Simulation summary

Task: estimate the r2SCAN+U result for orthorhombic Sr(VO)<sub>2</sub>(AsO<sub>4</sub>)<sub>2</sub> (space group P2<sub>1</sub>2<sub>1</sub>2<sub>1</sub>, no. 19).
Answer: volume 13.1 Å³/atom

Q: What does r2SCAN+rVV10 give for FrLi2Te2 (space group P4/nmm)?
A: The volume is 29.9 Å³/atom.

Q: What does r2SCAN meta-GGA give for Cs2OsO2F4 (space group I4/mmm)?
A: The volume is 20.9 Å³/atom.

Task: estimate the r2SCAN meta-GGA result for tetragonal Sr<sub>4</sub>PtAg (space group P4/mmm, no. 123).
Answer: volume 36.2 Å³/atom

Task: estimate the r2SCAN meta-GGA result for cubic YMgAuGa (space group F-43m, no. 216).
Answer: volume 20.3 Å³/atom

Task: estimate the r2SCAN meta-GGA result for NiRuSn4 (space group I4/mcm).
Answer: volume 19.4 Å³/atom

Q: What does r2SCAN+rVV10 give for triclinic C<sub>9</sub>H<sub>10</sub>AsNO<sub>4</sub> (space group P-1, no. 2)?
A: The volume is 9.7 Å³/atom.

Q: What does r2SCAN+rVV10 give for Mg3(PO4)2·22H2O (space group P-1)?
A: The volume is 8.1 Å³/atom.
In experiments on it, the volume is 8.46 Å³/atom (diffraction).

Task: estimate the r2SCAN+rVV10 result for orthorhombic KSnAsS<sub>5</sub> (space group Pbam, no. 55).
Answer: volume 26.1 Å³/atom
Measurements on KSnAsS5 (Pbam) find a volume of 26.03 Å³/atom (293 K, diffraction).

Q: What does r2SCAN meta-GGA give for cubic La<sub>3</sub>Ru<sub>4</sub>Ge<sub>4</sub> (space group I-43m, no. 217)?
A: The volume is 20.5 Å³/atom.

Q: What does r2SCAN+rVV10 give for rhombohedral Rb<sub>3</sub>Sc<sub>3</sub>ZrSe<sub>8</sub> (space group R-3m, no. 166)?
A: The volume is 28.4 Å³/atom.

Task: estimate the r2SCAN meta-GGA result for orthorhombic ScRhIrGa (space group Pmmm, no. 47).
Answer: volume 14.9 Å³/atom

Q: What does r2SCAN meta-GGA give for orthorhombic MgNi<sub>6</sub>Ga<sub>6</sub> (space group Immm, no. 71)?
A: The volume is 13.0 Å³/atom.

Q: What does r2SCAN meta-GGA give for tetragonal Rb (space group I4<sub>1</sub>/amd, no. 141)?
A: The volume is 97.5 Å³/atom.
Experiment gives Rb (Im-3m) a volume of 88.14 Å³/atom (77 K, diffraction).

Q: What does r2SCAN meta-GGA give for AmCm3V4O16 (space group C222)?
A: The volume is 14.3 Å³/atom.

Task: estimate the r2SCAN+U result for orthorhombic Ce<sub>2</sub>Br<sub>5</sub>F<sub>2</sub> (space group Cmmm, no. 65).
Answer: volume 33.5 Å³/atom

Q: What does r2SCAN+rVV10 give for tetragonal CsMnBi (space group P4/nmm, no. 129)?
A: The volume is 35.1 Å³/atom.

Q: What does r2SCAN+rVV10 give for rock-salt ErSb (space group Fm-3m)?
A: The volume is 28.5 Å³/atom.
In experiments on ErSb (Fm-3m), the volume is 28.46 Å³/atom (diffraction).

Q: What does r2SCAN+rVV10 give for cubic Fr<sub>2</sub>SeCl<sub>6</sub> (space group Fm-3m, no. 225)?
A: The volume is 30.9 Å³/atom.

Q: What does r2SCAN+rVV10 give for triclinic C<sub>11</sub>H<sub>9</sub>NO<sub>2</sub> (space group P-1, no. 2)?
A: The volume is 9.2 Å³/atom.
In experiments on it, the volume is 9.81 Å³/atom (150 K, diffraction).

Task: estimate the r2SCAN meta-GGA result for monoclinic ZrTi<sub>2</sub>Ni<sub>2</sub>Pd<sub>2</sub>As<sub>4</sub> (space group Pm, no. 6).
Answer: volume 16.2 Å³/atom

Task: estimate the r2SCAN meta-GGA result for tetragonal Ti<sub>3</sub>CrNi<sub>12</sub> (space group P4/mmm, no. 123).
Answer: volume 11.3 Å³/atom

Q: What does r2SCAN+U give for tetragonal CH<sub>3</sub>CeO<sub>7</sub>S (space group P4<sub>1</sub>, no. 76)?
A: The volume is 11.1 Å³/atom.
Measurements on it find a volume of 11.09 Å³/atom (296 K, diffraction).

Q: What does r2SCAN meta-GGA give for monoclinic K<sub>3</sub>Fe(CN)<sub>6</sub> (space group P2<sub>1</sub>/c, no. 14)?
A: The volume is 18.2 Å³/atom.
In the lab, K3Fe(CN)6 (Pbcn) shows a volume of 18.28 Å³/atom (diffraction).

Task: estimate the r2SCAN+rVV10 result for tetragonal AgAlSiSe<sub>4</sub> (space group I-4, no. 82).
Answer: volume 24.9 Å³/atom

Q: What does r2SCAN+rVV10 give for monoclinic TaNb<sub>2</sub>Te<sub>6</sub> (space group Cm, no. 8)?
A: The volume is 26.7 Å³/atom.

Task: estimate the r2SCAN+rVV10 result for orthorhombic Tl(H<sub>2</sub>)(SH) (space group Pmc2<sub>1</sub>, no. 26).
Answer: volume 19.2 Å³/atom

Task: estimate the r2SCAN+rVV10 result for trigonal Rb<sub>3</sub>CaGe<sub>2</sub>Cl<sub>9</sub> (space group P-3m1, no. 164).
Answer: volume 29.0 Å³/atom

Task: estimate the r2SCAN meta-GGA result for tetragonal YNi<sub>12</sub> (space group I4/mmm, no. 139).
Answer: volume 11.8 Å³/atom

Q: What does r2SCAN meta-GGA give for ScZrRhZn (space group P4mm)?
A: The volume is 17.8 Å³/atom.

Q: What does r2SCAN meta-GGA give for monoclinic CsCuH<sub>2</sub>F<sub>8</sub> (space group C2/m, no. 12)?
A: The volume is 15.3 Å³/atom.

Q: What does r2SCAN meta-GGA give for orthorhombic Sm<sub>2</sub>Tl (space group Pmmn, no. 59)?
A: The volume is 29.7 Å³/atom.
When Sm2Tl (P63/mmc) is measured, the volume is 29.01 Å³/atom (diffraction).